Computed values

When rhombohedral SrBi2HfO6 (space group R3) (at a pressure of 3 GPa) is calculated with PBEsol, the mean atomic volume is 14.9 Å³/atom.
We ran LC-ωPBE on rock-salt GeSe (space group Fm-3m) (remark: doubtful: the cell's symmetry or starting geometry may have kept it from a lower structure) and found that its mean atomic volume is 21.7 Å³/atom. Measurements on GeSe (Pnma) find a volume of 22.57 Å³/atom (diffraction).
When tetragonal SrNi2As2 (space group I4/mmm) ((100) plane strained biaxially by -1.5%) is calculated with HSE06, the mean atomic volume is 17.0 Å³/atom.
When Ti2AlC MAX phase is calculated with PET-MAD-S 1.6 (machine-learned potential), the mean atomic volume is 13.9 Å³/atom.
We ran r2SCAN on α-Cr2Zr and found that its mean atomic volume is 14.9 Å³/atom. In the lab, Cr2Zr (Fd-3m) shows a volume of 15.65 Å³/atom (diffraction).
When cubic LaAu4In (space group F-43m) is calculated with PBEsol, the mean atomic volume is 20.6 Å³/atom.
We ran BEEF-vdW on rhombohedral Ag4LiI5 (space group R-3m) and found that its mean atomic volume is 30.1 Å³/atom.
We ran LAK on cubic Ni3SnN (space group Pm-3m) ((111) plane strained biaxially by +1.5%) and found that its mean atomic volume is 12.3 Å³/atom.
When monoclinic GaBiSe2 (space group C2/m) is calculated with MACE-MPA-0 (machine-learned potential), the mean atomic volume is 27.5 Å³/atom.
When rhombohedral MgZn3S2Te2 (space group R3m) is calculated with PET-OMAD-S (machine-learned potential), the mean atomic volume is 24.4 Å³/atom.
We ran CHGNet 0.3.0+D3(BJ) (machine-learned potential) on monoclinic ordered In0.25Ga0.75As (space group Pm) and found that its mean atomic volume is 24.0 Å³/atom.
We ran PBEsol on Na2BrCl (space group Cmmm) and found that its mean atomic volume is 33.5 Å³/atom.